How well do first-principles methods describe Li2SrSiS4 (I-42m)?

Band gap: calculated: PBE 2.74 eV; r²SCAN+rVV10 3.13 eV; optB86b-vdW 2.71 eV; HSE06 3.78 eV; r²SCANh 3.81 eV; HSEsol 3.63 eV; DD-r²SCANH with spin-orbit coupling 4.58 eV; PBEsol 2.57 eV; r2SCAN 3.19 eV; HISS 4.24 eV; WC 2.64 eV; TASK 4.18 eV | lab: 3.94 eV (powder, 295 K, diffuse reflectance)